Calculated properties

F6KLaOTi (P2_1) by HSE06 -> calculated band gap 5.69 eV
Ca2N6NaSb2Sc (C2/m) by r2SCAN+rVV10 -> volume 12.6 Å³/atom
Ac2NaO6Sb (P2_1/c), neutral O vacancy defect by r2SCAN -> change of the net moment by a vacancy 0.00 μB
Zr3Si2As4 (Pmm2) by r2SCAN -> formation energy -0.88 eV/atom
Sc6Se5 (C2/m) by r2SCAN -> shear modulus 38 GPa, Young's modulus 98 GPa
LiZr2Bi3 (P-4m2) by r2SCAN+rVV10 -> formation energy -0.38 eV/atom
Be2InN4P (I-42m), (112) surface by r2SCAN+rVV10 (remark: may be polar) -> surface energy 2.51 J/m2
K2S5Sn2 (C2/c) by r2SCAN -> volume 26.9 Å³/atom
MnNaO6WY (P-1) by r2SCAN -> density 6.32 g/cm³, energy above competing phases 41 meV/atom, cohesive energy 6.01 eV/atom
Fe3Ga2 (R-3m) by r2SCAN -> largest atomic moment 2.70 μB, magnetisation 1.38 T, size of the spin polarisation at Fermi level 58 %, lead of parallel spins over the best other order 70.2 meV per magnetic atom
BiSe3Y (R3m), neutral Bi vacancy defect, Bi-rich conditions by r2SCAN+rVV10 -> formation energy 3.18 eV
TlF3·H2O (C2/m) by r2SCAN+rVV10 -> formation energy -1.63 eV/atom
Bi2CdO4 (P2_1/c) by HSE06 -> calculated least direct gap 3.72 eV
half-Heusler RuTeZr by r2SCAN+rVV10 -> calculated band gap 1.44 eV
Co5AlTe2 (I4/mmm) by r2SCAN -> density 6.82 g/cm³, energy above competing phases 143 meV/atom, cohesive energy 4.02 eV/atom, states at Fermi level 0.59 per eV per atom
Co3Si (Fm-3m) by r2SCAN -> magnetic moment 1.07 μB/atom
Ac2N3Pt (Immm), (112) surface by r2SCAN+rVV10 -> surface energy 1.28 J/m2
CoI2LuSbSc (R3m) by HSE06 -> calculated band gap 1.08 eV
AlMn8N16Si7 (I-4) by r2SCAN -> density 4.35 g/cm³, energy above competing phases 28 meV/atom, cohesive energy 5.36 eV/atom, states at Fermi level 0.26 per eV per atom
K3NaSn2S6 (C2/m) by HSE06 -> calculated band gap 2.54 eV
AlGa2N3 (Cmc2_1), wavelength: 266, thickness: 1000, diameter: 30, bias: 2, gap: HSE06, bands: semilocal by HSE06, with r2SCAN's spin-orbit correction -> calculated band gap in the photodiode 3.94 eV
Co4GePt (Amm2) by r2SCAN -> formation energy -0.02 eV/atom
AlC3Ru9Zr2 (Pmmm) by r2SCAN -> formation energy -0.28 eV/atom
BiO4Sc (P2/c) by G0W0@r2SCAN -> calculated band gap by G0W0 2.75 eV
Ge2Hf (Pmmn), (110) surface by r2SCAN -> surface energy 1.05 J/m2
Ag16Al7B8FeO32 (P1) by r2SCAN -> formation energy -1.74 eV/atom
CdO6Sb2 (P321) by HSE06 -> calculated band gap 2.88 eV [observed: CdO6Sb2 (P-31m): optical gap 3.48 eV (at an unstated temperature, from a diffuse-reflectance Tauc plot, on a powder)]
Ag2FeO4 (Fd-3m) by r2SCAN -> bulk modulus 105 GPa
PRhSe (P2_13) by r2SCAN+rVV10 -> formation energy -0.75 eV/atom
Al2InN3 (Cmc2_1) by r2SCAN -> formation energy -1.12 eV/atom
CuNi2O8P2 (P2_1/c) by r2SCAN+U+rVV10 -> bulk modulus 110 GPa
CuMgTe3Zn (C2/m), (104) surface by r2SCAN+rVV10 -> work function 5.23 eV